Simulation summary

With DFT-r2SCAN, we obtain for a sheet of PbSe (on the lattice of SnSe) (remark: doubtful: it relaxed to a cell whose proportions differ from the given one's by over 8%) a lowest ω_opt(Γ) (< 0 if imaginary) of -46.79 cm^-1. Calculations on tungsten phosphide (P-6m2, no. 187) (at 2.5 GPa) with DFT-PBEsol yield a near-Fermi-level density of states (DOS, window half-width ≈ 0.2 eV) of 0.373 states/eV per atom and an average Fermi velocity of 6.956 10⁵ m/s. With DFT-r2SCAN, we obtain for La2GeSiO7 (Cm, no. 8) an average distance from the La site to its 6 nearest neighbors of 2.428 Å. Calculations on beta-Si3N4 (P63/m) (+1.5% uniaxial strain along [0001], other dimensions held) with DFT-PBEsol yield a directional harmonic mean hole mass ⟨1/m_h*⟩⁻¹ of 0.994 mₑ and a uniaxial stress σ (positive in tension) of 7.666 GPa. With DFT-PBE, we obtain for ordered ScIn0.5Ga0.5S3 (Cm, no. 8) (remark: doubtful) a CBM effective mass of 0.86 mₑ. Calculations on BaSrH4 (P4/mmm) with DFT-PBEsol yield a density of 3.451 g/cm3, an average distance from each atom to its closest neighbor of 2.581 Å, a lattice parameter a of 4.254 Å, a c-axis length of 6.088 Å and an average distance from the H site to its 10 nearest neighbors of 2.859 Å. Calculations on pyrite-type silica (at 8 GPa) with DFT-PBE (remark: doubtful) yield a directional harmonic mean hole mass ⟨1/m_h*⟩⁻¹ of 1.401 mₑ. Calculations on A7 antimony (+0.5% uniaxial strain along [11-20]) with DFT-r2SCAN (remark: doubtful) yield a near-Fermi-level density of states (DOS, window half-width ≈ 0.2 eV) of 0.055 states/eV per atom. Calculations on SnRbCsBr2Cl4 (I-4m2, no. 119) (+3% shear strain between [100] and [001]) with DFT-PBE yield an E(ε) − E(0) of 0.532 meV per atom and a σ_shear of 0.161 GPa. Calculations on InB4Sb5 (R3m, no. 160) with DFT-PBEsol yield a formation energy from the elements of 0.40 eV/atom. Calculations on Pt3IrSi4 (Pm, no. 6) with DFT-PBE yield an atomic volume of 15.1 Å³ per atom. Calculations on ordered Zr0.5Ti0.5Si2 (C2/m, no. 12) with DFT-r2SCAN yield an atomic volume of 15.5 Å³ per atom. Calculations on Ga2PtFe (P4/mmm, no. 123) with DFT-PBE yield a calculated bandgap of 0.00 eV. With PW91, we obtain for tantalum ditelluride (P6_3mc, no. 186) a calculated bandgap of 0.00 eV. Measurements on TaTe2 (C2/m) find a band gap of 0 eV (metallic, no gap). Calculations on Ta2Sr3S7 (C2/m, no. 12) (at 1 GPa) with DFT-PBEsol yield a lattice parameter a of 6.705 Å, a cell length b of 6.701 Å, a c-axis length of 12.52 Å, a density of 5.203 g/cm3, an average distance from each atom to its closest neighbor of 2.546 Å and an average distance from the Ta site to its 6 nearest neighbors of 2.390 Å. With SevenNet-0 (machine-learned potential), we obtain for HfGa2SrO6 (Imm2, no. 44) an atomic volume of 11.6 Å³ per atom.